Calculated properties

[DFT (PBEsol)] Nb₃Ta (space group Fm-3m, #225), (110) surface plane, thickness t = 9.3 Å: specific surface energy = 2.37 J/m2
[DFT (PBEsol)] Nb₃O₁₀Ta (space group Pm, #6): volume = 17.3 A^3/atom
[MACE-MPA-0+D3(BJ) (machine-learned potential)] KLaO₄Ti (space group P4/nmm, #129), (100) surface plane, thickness t = 9.5 Å: specific surface energy = 1.10 J/m2
[DFT (LDA)] CGeSi₂ (space group Ama2, #40) (remark: doubtful: it includes the strain energy of another functional's geometry): mixing energy relative to SiGe and SiC in the Ama2 structure = -130.1 meV atom⁻¹
[DFT (PBEsol)] Fe, (110) film, about 11 Å thick, with Pd for the outermost Fe (remark: doubtful): workfunction = 4.80 eV
[AM05] As₂Li₂Mg₃S (space group P4/mmm, #123), substitutional Ge on the As site, 1/8 substitution (remark: doubtful: it includes the strain energy of another functional's geometry): substitution energy = 1.43 eV
[DFT (PBEsol)] BiIn (space group P4/nmm, #129), (100) surface plane, thickness t = 12.2 Å: workfunction = 4.14 eV
[DFT (PBE)] CdNi₄O₈Zn (space group I-4m2, #119): formation energy from the elements = -0.91 eV/atom
[DFT (PBE)] ReW, (010) surface slab, ~9 Å slab cut parallel to {110} of the cubic parent structure, with Ru occupying the outermost Re sites: DOS near E_F (about ±0.2 eV) = 1.304 states/eV per atom
[DFT (PBE)] CMoW (space group Pnc2, #30), substitutional F on the C site (next to 4 Mo and 2 W), 25% F substitution: DOS near E_F (about ±0.4 eV) = 0.637 states/eV per atom
[DFT (r2SCAN)] C₂NbTa (space group Pmma, #51), neutral Nb vacancy defect, 32-atom host supercell, chemical potentials taken from the elemental phases (remark: doubtful: it includes the strain energy of another functional's geometry): defect formation energy = 4.94 eV
[MEAM (force field)] B2 CoFe (space group Pm-3m, #221): volume = 11.7 A^3/atom [lab value: volume 11.66 Å³/atom (diffraction)]
[DFT (PBEsol)] Al2B4PN5 (space group C222), neutral O interstitial, 24-atom cell: maximum host-atom displacement = 0.700 Å
[DFT (PBEsol)] CoAgIr (space group Imm2), (100) surface, 5.4 Å film: net magnetic moment μ = 1.05 μB/atom
[DFT (PBE)] CoAg3 (space group Pm-3m) (remark: not the ground state): formation energy from the elements = 0.36 eV/atom
[DFT (LDA)] CoNiRu (space group Imm2, #44) (remark: doubtful: it includes the strain energy of another functional's geometry): formation energy from the elements = 0.09 eV/atom
[PBE+D3(BJ)] 6H-CdI₂ (space group P-3m1, #164), isolated sheet, N = 3 layers: cleavage energy E_cl = 0.23 J/m2
[DFT (PBE)] La2YLuO6 (space group P3m1): elastic modulus C33 = 140.7 GPa, elastic modulus C44 = 61.22 GPa, Poisson's ratio (Hill) = 0.402, polycrystalline P-wave velocity = 4.691 km/s, transverse acoustic velocity v_T in polycrystalline form = 1.900 km/s, Debye temperature (elastic) = 259.3 K
[DFT (PBEsol)] Al₂InO₆Sc (space group P2₁/c, #14), (001) surface plane, thickness t = 10.3 Å: electron affinity = 5.26 eV
[revPBE] Ge₃Pd₄Si (space group R3, #146) (remark: doubtful: it includes the strain energy of another functional's geometry): mixing energy relative to PdSi and PdGe in the P213 structure = 5.025 meV atom⁻¹
[TPSS] δ-TiH2 (space group Fm-3m), Fe substituting for Ti, 1 in 8 (remark: doubtful: it includes the strain energy of another functional's geometry): substitution energy = 2.29 eV
[DFT (LDA)] Cu₂IN₂Sc (space group P-6m2, #187), neutral N vacancy defect, 24-atom host supercell, chemical potentials taken from the elemental phases (remark: doubtful: it includes the strain energy of another functional's geometry): defect formation energy = -0.53 eV
[MACE-MPA-0 (machine-learned potential)] HfO₈SiSn₂ (space group P-1, #2): Debye temperature (elastic) = 579.4 K
[SevenNet-0+D3(BJ) (machine-learned potential)] InN₅Sc₄ (space group Immm, #71), (010) surface plane, thickness t = 6.8 Å: specific surface energy = 1.55 J/m2